First-principles data

At the HSE06@PBE level, BBe2CsF2O3 (R32, #155) shows a theoretical band gap of 7.92 eV. Measurements on it find an optical gap of 8.23 eV (UV absorption edge). According to PBE, O8Si2SnZr (Amm2, #38) (at 1.5 GPa) has a volume of 11.4 Å³ per atom. At the GW (G₀W₀@PBE) level, rutile GeO2 (biaxially strained by +2.4% in the (001) plane) shows a theoretical smallest direct gap of 3.376 eV. In experiments on unstrained GeO2 (rutile, P42/mnm), the band gap is 4.68 eV (10 K, optical absorption). According to PBE, LaNaO6Ti2 (Fm-3m, #225) has a volume of 11.9 Å³ per atom.